First-principles data

According to BEEF-vdW, IrNi5 (Cmmm) (-0.75% biaxial strain in the (010) plane) has a net magnetic moment μ of 0.62 μB/atom.
According to LDA, CoNi2 (I4/mmm) has a net magnetic moment μ of 1.01 μB/atom.
At the WC level, ScNiCoIn (F-43m, cubic) (on the lattice of ScIrCoIn) shows a net magnetic moment μ of 0.23 μB/atom.
At the r2SCAN+rVV10 level, TaVIr2O8 (Immm, orthorhombic) (-0.5% biaxial strain in the (001) plane) shows a net magnetic moment μ of 0.05 μB/atom.
At the HSE06 level, MnCu4In (F-43m, cubic) (+3% uniaxial strain along [110]) shows a net magnetic moment μ of 0.75 μB/atom.
According to LDA, FeNi2Ag (R-3m, rhombohedral) has a net magnetic moment μ of 0.93 μB/atom.
According to PBEsol+SOC, Ti3RhCo2 (P4/mmm) has a net magnetic moment μ of 0.19 μB/atom.
At the optB88-vdW level, V6ZnAu (Pm-3) shows a net magnetic moment μ of 0.28 μB/atom.
According to PBEsol, WCu5 (R32) (on the lattice of WPt5) has a net magnetic moment μ of 0.17 μB/atom.
At the PBEsol+SOC level, TaRuFe4 (F-43m, cubic) shows a net magnetic moment μ of 1.25 μB/atom.
At the AM05 level, Mn2SnS4 (Cmmm) shows a net magnetic moment μ of 0.00 μB/atom.
In the lab, TiCo2Si (Fm-3m) shows a saturation moment per atom of 0.49 μB (L2_1 Heusler, 5 K, SQUID magnetometry). According to r2SCAN, Heusler TiCo2Si has a net magnetic moment μ of 0.50 μB/atom.
At the PBEsol+SOC level, Y2Co2RhPb (C2/m) shows a net magnetic moment μ of 0.13 μB/atom.
According to r2SCAN, CsCl-type cobalt monosilicide (-0.5% uniaxial strain along [001]) has a net magnetic moment μ of 0.46 μB/atom.
At the HSE06 level, PtCuNi2 (P4/mmm) shows a net magnetic moment μ of 0.50 μB/atom.
According to HSE06, K2CoF2Br2 (C2/m, monoclinic) (+2% biaxial strain in the (001) plane, other dimensions held) has a net magnetic moment μ of 0.43 μB/atom.
In the lab, unstrained CrCo2Al (Fm-3m) shows a saturation moment per atom of 0.388 μB. At the r2SCAN level, L21 CrCo2Al (-1% biaxial strain in the (001) plane) shows a net magnetic moment μ of 0.75 μB/atom.
At the LDA level, CrMo2Os6Si3 (Immm, orthorhombic) (on the lattice of CrMo2Fe6Si3) shows a net magnetic moment μ of 0.09 μB/atom.
At the r2SCAN+rVV10 level, Fe3Co4Ge (P4/mmm, tetragonal) (at 8 GPa) shows a net magnetic moment μ of 1.95 μB/atom.
At the GAM level, CeAgGe (P6_3mc, hexagonal) (remark: doubtful: it relaxed to a cell whose proportions differ from the given one's by over 8%) shows a net magnetic moment μ of 0.40 μB/atom.
According to r2SCAN+D3(BJ)-ATM, SrCu3O4 (Cmmm, orthorhombic) has a net magnetic moment μ of 0.12 μB/atom.
At the r2SCAN+D3(BJ) level, SrTiF5 (C2/c, monoclinic) (at 6 GPa) shows a net magnetic moment μ of 0.14 μB/atom.
Experimentally, unstrained FePd3 (Pm-3m) has a saturation moment per atom of 1.147 μB (experimental moment per unit cell). At the r2SCAN+SOC level, L12 FePd3 (+4.5% biaxial strain in the (110) plane) shows a net magnetic moment μ of 1.11 μB/atom.
Experiment gives unstrained Mn2CoAl (F-43m) a saturation moment per atom of 0.5 μB (polycrystal, 5 K, SQUID magnetometry). At the HSE06 level, Mn2CoAl (F-43m, cubic) (+3% biaxial strain in the (110) plane) (remark: doubtful: the run may have ended in a false, metastable or unconverged electronic or spin state) shows a net magnetic moment μ of 2.05 μB/atom.
When unstrained Fe3Al (Fm-3m) is measured, the saturation moment per atom is 1.3 μB. At the r2SCAN level, D03-ordered triiron aluminide (+3.6% biaxial strain in the (111) plane, other dimensions held) shows a net magnetic moment μ of 1.95 μB/atom.
According to PBEsol, V2Mn3Al (Cmmm, orthorhombic) (+0.8% uniaxial strain along [100]) (remark: doubtful) has a net magnetic moment μ of 0.30 μB/atom.
According to r2SCAN, molybdenum dioxide (Fm-3m, cubic) has a net magnetic moment μ of 0.67 μB/atom.
According to SCAN, TiW2Mo2C5 (P3m1) has a net magnetic moment μ of 0.06 μB/atom.
Experiment gives unstrained MnFe2Si (L2_1, Fm-3m) a saturation moment per atom of 0.583 μB. According to PBEsol+SOC, L21 MnFe2Si (-1.6% biaxial strain in the (110) plane) has a net magnetic moment μ of 0.75 μB/atom.
At the r2SCAN level, VHg2 (I4/mmm, tetragonal) (remark: doubtful: it relaxed to a cell whose proportions differ from the given one's by over 8%) shows a net magnetic moment μ of 0.00 μB/atom.
According to PBEsol, B2 TiCo (Pm-3m, cubic) (+6.75% shear strain between [001] and [110]) has a net magnetic moment μ of 0.38 μB/atom.
At the PBEsol+SOC level, Mn4Al3Ge (P4/mmm, tetragonal) shows a net magnetic moment μ of 0.78 μB/atom.